Computed values

At the LDA level, orthorhombic W3MoSe8 (Imm2) (+0.5% biaxial strain in the (001) plane) shows a harmonic mean of the directional hole effective masses of 0.854 m0.
At the LAK level, TaNbW2 (P2/m) (+2% biaxial strain in the (001) plane) shows a mean density of states in a window of roughly ±0.2 eV centred on EF of 0.709 states/eV per atom.
According to PBE+D3(BJ), hexagonal MoSSe (P-6m2) has a lowest optical-branch frequency at the BZ center (negative for an imaginary mode) of 33.47 1/cm.
At the PBEsol level, CuAu-type copper indium telluride (at 2 GPa) shows an elastic stiffness constant C44 of 27.07 GPa, a Hill-averaged Poisson ratio of 0.351, a longitudinal acoustic velocity (polycrystalline average) of 3.725 km/s, a polycrystalline shear wave velocity of 1.785 km/s and a θD from elastic constants of 195.4 K. Measurements on CuInTe2 (I-42d) at ambient pressure find a longitudinal speed of sound of 3.516 km/s (polycrystal, 295 K, ultrasonic pulse-echo), a transverse speed of sound of 1.853 km/s (polycrystal, 295 K, ultrasonic pulse-echo) and a Debye temperature of 191.4 K (T to 0 K limit). Measurements on CuInTe2 (I-42d) at ambient pressure find a Poisson's ratio of 0.313.
At the r²SCAN+rVV10 level, trigonal ReMoS3Se (P3m1) (at 6 GPa) shows a mean density of states in a window of roughly ±0.2 eV centred on EF of 0.503 states/eV per atom.
At the PBEsol level, trigonal GaSb2P2As (P3m1) shows a ΔEf of 0.14 eV atom⁻¹.
At the PBE level, rhombohedral BaMgC2O6 (R-3c) (at 16 GPa) shows a harmonic mean of the directional hole effective masses of 1.787 m0.
At the PBE level, ZrTiFe4 (P-3m1) shows a unit cell dimension a of 4.884 Å and a lattice constant c of 7.929 Å.
According to PBE, orthorhombic Hf2TiN3 (Immm) (+1.6% biaxial strain in the (001) plane) has a mean atomic volume of 11.3 Å³/atom.
According to PBEsol, MnFePtNi (P4mm) has a net magnetization of 1.81 μ_B/atom.
At the PBEsol level, cubic copper niobium sulfide (P-43m) (on the lattice of Cu3VS4) shows a CBM effective mass of 1.19 m0.
According to PET-OMat-S (machine-learned potential), monoclinic In3Al3P2As4 (Cm) has a lowest optical-branch frequency at the BZ center (negative for an imaginary mode) of 46.92 1/cm.
According to PBEsol, monoclinic FeCo2Mn (C2/m) has a ΔEf of 0.09 eV atom⁻¹.
According to GW (G0W0@PBE), K2TaNbO6 (P4mm) (+1% biaxial strain in the (001) plane) has a computed bandgap of 2.53 eV. Experimentally, unstrained KTa0.5Nb0.5O3 (alloy) has a band gap of 3.6 eV.
At the MACE-MPA-0 (machine-learned potential) level, trigonal ScIn3O6 (P-3m1) shows a Hill shear modulus of 49.91 GPa, a Hill-averaged Young's modulus of 134.5 GPa, an elastic stiffness constant C11 of 229.9 GPa, an elastic stiffness constant C12 of 160.1 GPa, an elastic stiffness constant C13 of 92.50 GPa and an elastic stiffness constant C33 of 197.3 GPa.
At the PBEsol0 level, Y2GeSiO7 (Cm) shows a computed bandgap of 6.75 eV.